DFT results

| crystal | space group | theory | theoretical Vickers hardness (H_v, empirical model) [GPa] | polycrystalline P-wave velocity [km/s] | aggregate shear-wave velocity V_S [km/s] | elastic-constant Debye temperature T_D [K] | measured |
|---|---|---|---|---|---|---|---|
| Ge7Si | No. 215 | DFT-LDA | 8.603 | 5.421 | 3.318 | 392.1 | - |
| Ga4As3Sb | No. 215 | DFT-LDA | 5.886 | 4.688 | 2.663 | 307.2 | - |
| zincblende SiGe | No. 216 | PET-OMat-S (machine-learned potential) | 8.039 | 6.135 | 3.739 | 439.1 | - |
| Ge7Sn | No. 215 | MACE-MPA-0 (machine-learned potential) | 4.922 | 4.527 | 2.486 | 283.4 | - |
| diamond-cubic germanium | No. 227 | r2SCAN meta-GGA | 8.173 | 5.211 | 3.203 | 370.8 | microindentation hardness 7.8 GPa, longitudinal speed of sound 5400 m/s, transverse speed of sound 3.26 km/s, Debye temperature 374 K (compiled low-temperature limit) |
| SC16 GaAs | Pa-3 | PET-OMat-S (machine-learned potential) | 5.467 | 4.368 | 2.572 | 303.1 | GaAs (F-43m): longitudinal speed of sound 5.24 km/s, transverse speed of sound 3.35 km/s (single crystal, 300 K, piezoelectrically active shear mode), Debye temperature 360 K (300 K); GaAs (sphalerite, F-43m): Knoop hardness 7.5 GPa (single crystal, 25 g load, varies with orientation) |
| zincblende gallium(III) antimonide | No. 216 | PET-OMat-S (machine-learned potential) | 4.578 | 4.032 | 2.393 | 253.8 | Knoop hardness 4.48 GPa (sphalerite, varies by 0.27 GPa with indenter orientation), longitudinal speed of sound 4.26 km/s (298 K), transverse speed of sound 2.52 km/s, Debye temperature 266 K |